First-principles data

Calculations on GeS in P-3m1 with r²SCAN+D4 yield a volume of 26.0 Å³/atom. Experimentally, GeS (Pnma) has a volume of 20.54 Å³/atom (diffraction).
Calculations on Lu2PoO2 in I4/mmm with r²SCAN+rVV10 yield a volume of 18.4 Å³/atom.
With r2SCAN, we obtain for K4CO4 in C2/c a volume of 15.6 Å³/atom.
With r²SCAN+rVV10, we obtain for orthorhombic WMoO6 in Pmn2_1 a volume of 12.3 Å³/atom.
Calculations on monoclinic Pb5Sn4Te10 in C2/m with r2SCAN yield a volume of 34.0 Å³/atom.
Calculations on rhombohedral Y2AsI2 in R-3m with vdW-DF-cx yield a volume of 30.7 Å³/atom.
With r2SCAN, we obtain for orthorhombic LaY2Cu4 in Immm a volume of 21.2 Å³/atom.
Calculations on rhombohedral ZrBr in R-3m with rev-vdW-DF2 yield a volume of 24.9 Å³/atom. In the lab, ZrBr (R-3m) shows a volume of 24.86 Å³/atom (diffraction).